When MnS (F-43m) is measured, the volume is 21.95 Å³/atom (diffraction). When zinc-blende manganese sulfide is calculated with r²SCAN+rVV10, the average volume per atom is 21 Å³/atom.